Simulation summary

When the (001) face of bcc Fe (space group Im-3m, cubic) (8.5 Å slab) is calculated with DFT-PBEsol, the density of states within about 0.2 eV of the Fermi energy is 1.438 states/eV per atom, the DOS spin polarization near EF is -24.67 % and the maximum local spin moment is 2.862 Bohr magnetons. We ran r2SCAN+rVV10 on a freestanding sheet of SnSb₂S₂Te₂ (space group R3m, rhombohedral) (2L) and found that its computed Eg^dir is 0.192 eV. When the (11-20) surface of Zn2SSe (space group R3m) (7.9 Å film) is calculated with HSE06@PBE, the computed Eg^dir is 3.119 eV. When 4H hexagonal Ag is calculated with DFT-r2SCAN, the V/N is 17.3 Å³ per atom. In the lab, it shows a volume of 18.04 Å³/atom (diffraction). When the (001) face of Cr₂TiS₄ (space group C2/m, monoclinic) (5.3 Å slab) is calculated with DFT-PBEsol, the magnetic moment is 0.46 Bohr magnetons per atom. We ran PET-OMat-S+D3(BJ) (machine-learned potential) on Ga₂TeSe (space group P6₃mc, hexagonal) and found that its V/N is 27.3 Å³ per atom. When In on the Pd site (InPd) in SrPd₂As₂ (space group P4/mmm, tetragonal) (with 25% indium) is calculated with WC, the density of states within about 0.4 eV of the Fermi energy is 0.378 states/eV per atom. We ran PBE+D4 on a neutral Li interstitial in CdZn3O4 (space group P3m1) (32-atom cell) and found that its computed largest Eg near the Fermi energy is 0.272 eV and its computed occupied-unoccupied gap is 0.000 eV. As measured, CdZn3O4 (alloy, P63mc) has a band gap of 2.46 eV (film, near-band-edge luminescence).